DFT results

1. As2SO (space group P-1): DFT-LDA (remark: doubtful: it includes the strain energy of another functional's geometry) mixing energy relative to AsS and AsO in the C2/m structure 22.83 meV atom⁻¹
2. CO2 (space group R-3c), external pressure of 2 GPa: rVV10 mean atomic volume 12.3 Å^3/atom; vs experiment: CO2 (Pa-3) at ambient pressure: volume = 14.82 Å³/atom (150 K, diffraction)
3. alpha-CaF2: r2SCAN meta-GGA mean atomic volume 13.4 Å^3/atom; vs experiment: volume = 13.58 Å³/atom (diffraction)
4. Ca2ZnNi2 (space group Immm), under biaxial strain of +0.8% in the (100) plane: HSE06 hybrid DFT electronic density of states near the Fermi level (within about 0.2 eV) 0.378 states/eV per atom, energy difference ΔE with respect to the unstrained lattice 0.530 meV atom⁻¹, average in-plane stress (tensile positive) 0.603 GPa